Calculated properties

anti-CdI2-type Ti2O by revTPSS => calculated electronic band gap 0.00 eV
Ag8SF6 [R-3, #148], biaxially strained by +1.5% in the (10-10) plane by r²SCAN+rVV10 => volume 15.6 Å³/atom
LuGaNb2O8 [Cm] by HSE06+BSE (remark: doubtful) => binding energy E_bind of the lowest momentum-direct exciton 0.730 eV, lowest dipole-allowed exciton energy 4.499 eV, n(589 nm) with excitonic effects 2.158
AgIn2AlF6 [Fm-3m, #225] by DFT-LDA => volume 14.3 Å³/atom
MgSn2S3 [I4/mmm, #139] by PET-OMAD-S (machine-learned potential) => single-crystal elastic constant C11 94.53 GPa, single-crystal elastic constant C12 59.19 GPa, single-crystal elastic constant C13 25.35 GPa, single-crystal elastic constant C33 94.02 GPa, single-crystal elastic constant C44 -18.28 GPa
Heusler MnCo2Si [Fm-3m], +4.5% biaxial strain in the (110) plane by HSE06 hybrid DFT => density of states within about 0.2 eV of the Fermi energy 0.363 states/eV per atom, electron spin polarization in an energy window around E_F -7.85 %, maximum site-projected spin moment 3.611 Bohr magnetons, total energy per atom referenced to zero strain 46.37 meV atom⁻¹, average in-plane stress (tensile positive) 12.02 GPa [experiment: unstrained MnCo2Si (L21, Fm-3m): ordered moment = 3.6 μB (for Mn)]
Be4TeO3 [P-43m, #215] by r2SCAN meta-GGA => heat of formation -1.54 eV/atom
Na4InI5 [Immm, #71] by r2SCAN meta-GGA => m_h* (harmonic average over directions) 0.517 m0
Ca3BN3 [P4/mmm, #123] by MS0 => volume 14.8 Å³/atom [experiment: volume = 14.78 Å³/atom (diffraction)]
Cd6TeS5 [Cm] by HSE06+D3(BJ) => volume 25.1 Å³/atom
InPO4 [Cmmm, #65], +1.8% [010]/[100] shear strain by r2SCAN meta-GGA (remark: doubtful: two programs disagree under PBEsol) => wavenumber of the lowest-lying optical phonon at the Brillouin zone centre (negative if imaginary) -138.6 1/cm
Sc2SiGeSe6 [R3, #146], biaxially strained by -1.5% in the (0001) plane by r²SCAN+D3(BJ) => total energy per atom referenced to zero strain 4.302 meV atom⁻¹, average in-plane stress (tensile positive) -1.922 GPa